Computed values

With a learned potential, Reuss's bound at 300 K, on a structure that the potential relaxed and DFT didn't, we obtain for tetragonal MoAg₄Zn₅ [P4/mmm] a Reuss bulk modulus at room temperature from a machine-learning interatomic potential of 111.8 GPa.
Calculations on RbRhTe2 [R-3m] with r²SCAN+rVV10 yield a formation energy of -0.7 eV/atom.
With HSE, we obtain for TlAg2RhF6 [R3] a calculated band gap E_g of 3.4 eV.
Calculations on tetragonal SrB₂C₂ [I4/mcm] with r²SCAN yield a total magnetic moment per atom of 0.0 Bohr magnetons per atom.
With r²SCAN+rVV10, we obtain for trigonal Sn₃SeI₂Br₂ [P3̄m1] a total magnetic moment per atom of 0.0 Bohr magnetons per atom.
Calculations on XA-type Fe₂CoSi with r²SCAN yield a largest atom-resolved magnetic moment of 2.81 Bohr magnetons, a spontaneous magnetization of 1.42 T, an abs(P(E_F)) of 15 % and an E(lowest non-FM order) − E(FM) of 127 meV per magnetic atom. Measurements on it find a saturation moment per atom of 1.3 μB (polycrystal, 1.8 K, SQUID magnetometry).
With GGA-PBEsol, we obtain for Ti2AsSe [P-6m2] a total magnetic moment per atom of 0.0 Bohr magnetons per atom.
With r²SCAN, we obtain for orthorhombic CaMgHg [Pnma] a total magnetic moment per atom of 0.0 Bohr magnetons per atom.
With r²SCAN, we obtain for LiScHf2N4 [I-4m2] a compression modulus of 216 GPa.
With GGA-PBE, we obtain for tetragonal SrAu₃Be [P4mm] a formation energy of -0.5 eV/atom.
With r²SCAN, we obtain for VMo2P3 [P-62m] a formation energy of -0.8 eV/atom.
Calculations on Rb3TbCl6 [R3] with r²SCAN (remark: 4f levels left out) yield a calculated band gap E_g of 5.9 eV.
Calculations on monoclinic RbAgAu₂Se₂ [C2/m] with HSE yield a calculated band gap E_g of 1.9 eV.
Calculations on orthorhombic LaInO₃ with r²SCAN yield a static ε_r of 25. In the lab, it shows a static permittivity of 39 (perovskite).
Calculations on orthorhombic Pt₂CuGa [Cmmm] with r²SCAN yield a formation energy of -0.5 eV/atom.
With GGA-PBEsol, we obtain for rhombohedral LaOF [R3̄m] a total magnetic moment per atom of 0.0 Bohr magnetons per atom.